DFT results

Q: What does HISS give for the Sc$_5$CoNi$_4$(110) surface (space group P4/mmm, tetragonal) (4.4 Å film)?
A: The DOS within ~0.2 eV of E$_F$ is 0.470 states/eV per atom, the near-E$_F$ spin polarization is -18.04 % and the maximum atom-resolved spin moment is 1.642 μ_B.

Task: estimate the r2SCAN result for the Y$_2$C(11-20) surface (space group P-3m1, trigonal) (5.3 Å film).
Answer: WF 3.0 eV
When Y2C (R-3m) is measured, the work function is 2.9 eV (polycrystal, photoelectron spectroscopy).

Q: What does r2SCAN0 give for the neutral point defect H$_\text{i}$ in Ti$_2$VO$_6$ (space group P4$_2$/mnm, tetragonal) (36-atom cell)?
A: The computed energy separation between the highest filled and lowest empty states is 0.810 eV, the total magnetic moment per cell is 5 μ_B and the maximum atom-resolved spin moment is 1.020 μ_B.

Task: estimate the r2SCAN result for WSiO4 (space group I41md).
Answer: mean atomic volume 9 A^3/atom

Q: What does PBEsol give for the (100) surface of ScMo5 (space group C2/m) (9.6 Å film)?
A: The WF is 4.1 eV.

Q: What does PET-MAD-S 1.6+D3(BJ) (machine-learned potential) give for Rb2TeCl6 (space group I4/m)?
A: The mean atomic volume is 29 A^3/atom.
Measurements on Rb2TeCl6 (Fm-3m) find a volume of 29.77 Å³/atom (diffraction).

Task: estimate the r2SCAN+rVV10 result for the Sc$_2$Ge(101) surface (space group P4/nmm, tetragonal) (10.6 Å film).
Answer: WF 2.6 eV

Task: estimate the PBEsol result for the point defect Au$_\text{In}$ (4-fold site) in MgLa$_2$Zn$_4$In$_3$ (space group C222, orthorhombic) (1 in 9).
Answer: substitutional energy -0.1 eV

Q: What does r2SCAN+rVV10 give for the (0001) surface of Co (space group R-3m) (22.6 Å film)?
A: The net spin moment is 1.9 μB per atom.

Task: estimate the PBEsol+DMFT result for Sr2MgRhO6 (space group R-3) (remark: not the ground state).
Answer: largest long-lived d-shell local moment in the paramagnetic state 1.492 μ_B and highest instantaneous on-site magnetic moment of the d electrons 2.044 μ_B

Q: What does HISS give for the Y$_5$NiAu$_4$(101) surface (space group P4/mmm, tetragonal) (3.4 Å film)?
A: The computed band gap is 0.0 eV.

Task: estimate the HISS result for the PdZnF$_6$(11-20) surface (space group R-3, rhombohedral) (10.0 Å film).
Answer: computed minimum direct band gap 3.928 eV

Task: estimate the PBEsol+D3(BJ) result for the neutral point defect H$_\text{i}$ in defect chalcopyrite HgGa$_2$S$_4$ (space group I-4, tetragonal) (35-atom cell).
Answer: computed widest gap in the density of states around E$_F$ 1.791 eV and computed energy separation between the highest filled and lowest empty states 0.000 eV
As measured, undoped HgGa2S4 (I-4) has a band gap of 2.84 eV.

Q: What does r2SCAN give for the IrNi$_5$Zn$_6$(010) surface (space group Cmmm, orthorhombic) (6.1 Å film)?
A: The DOS within ~0.2 eV of E$_F$ is 0.532 states/eV per atom.

Q: What does PET-MAD-S 1.6 (machine-learned potential) give for P substituting for As in Cu3AsS4 (space group P-43m) (1 in 4)?
A: The substitutional energy is -0.5 eV.

Q: What does HSE03 give for the point defect Al$_\text{Ga}$ in TiIr$_2$Ga (space group P4/mmm, tetragonal) (1 in 8)?
A: The DOS within ~0.4 eV of E$_F$ is 0.320 states/eV per atom.

Q: What does PBEsol give for In$_6$Sn (space group R-3, rhombohedral)?
A: The mean atomic volume is 26 A^3/atom.

Task: estimate the HSE12s result for Sc$_3$GaCN (space group P-3m1, trigonal).
Answer: DOS within ~0.4 eV of E$_F$ 0.421 states/eV per atom

Task: estimate the PBEsol result for the Fe$_2$Pd$_8$Au(001) surface (space group C2/m, monoclinic) (11.8 Å film).
Answer: γ$_{surf}$ 2.1 J/m^2

Task: estimate the optB88-vdW result for Mg$_4$Ga$_2$BiSbN$_8$ (space group Pm, monoclinic) (remark: doubtful: it includes the strain energy of another functional's geometry).
Answer: formation energy per atom -0.5 eV/atom

Q: What does PBEsol give for the point defect Al$_\text{Ga}$ in rock-salt GaN (12.5% Al)?
A: The computed widest gap in the density of states around E$_F$ is 0.703 eV and the computed energy separation between the highest filled and lowest empty states is 0.703 eV.
In experiments on undoped GaN (P63mc), the band gap is 3.39 eV (bulk).

Q: What does HSE06+D3(BJ) give for a 2D sheet of YbOBr (space group P4/nmm, tetragonal) (1 layer) (remark: 4f levels left out)?
A: The ionization energy is 8.1 eV.

Q: What does SCAN+rVV10 give for the (101) surface of TlAlPo2 (space group I4/mcm) (10.7 Å film)?
A: The computed band gap is 1.2 eV.

Q: What does BEEF-vdW give for the Cd$_2$Zn$_3$S$_2$Se$_3$(100) surface (space group Imm2, orthorhombic) (8.0 Å film)?
A: The electron affinity (EA) is 4.3 eV.

Task: estimate the r2SCAN result for the neutral point defect V$_\text{Ru}$ in Ba$_2$TiRuO$_6$ (space group P4/mmm, tetragonal) (40-atom cell, from the pure elements).
Answer: defect formation enthalpy ΔH$_f$ 3.2 eV

Task: estimate the PBEsol result for TiRu$_6$Si$_5$ (space group Cmmm, orthorhombic).
Answer: compression modulus 272 GPa

Q: What does r2SCAN give for the Nb$_2$NiGe$_2$(001) surface (space group C2/m, monoclinic) (8.2 Å film)?
A: The γ$_{surf}$ is 1.9 J/m^2.

Q: What does r2SCAN give for InGa5Al2As8 (space group C2)?
A: The m$_h$* (harmonic average over directions) is 0.156 m_e and the energy of mixing ΔE$_{mix}$ (reference states: In$_3$AlAs$_4$ and Ga$_3$AlAs$_4$, both in space group I-42m) is 7.905 meV/atom.

Task: estimate the PBEsol result for the neutral point defect P$_\text{Ga}$ in GaAlB$_2$P$_4$ (space group Cm, monoclinic) (32-atom cell, from the pure elements).
Answer: defect formation enthalpy ΔH$_f$ 1.7 eV

Q: What does SevenNet-l3i5 (machine-learned potential) give for the In$_2$PAs(010) surface (space group Cm, monoclinic) (10.6 Å film)?
A: The γ$_{surf}$ is 0.5 J/m^2.

Task: estimate the PET-OMAD-S (machine-learned potential) result for ZrPdAg (space group I4mm, tetragonal).
Answer: formation energy per atom -0.5 eV/atom

Q: What does SCAN+rVV10 give for the Ca$_3$STe$_2$(11-20) surface (space group P-3m1, trigonal) (8.6 Å film)?
A: The electron affinity (EA) is 2.5 eV.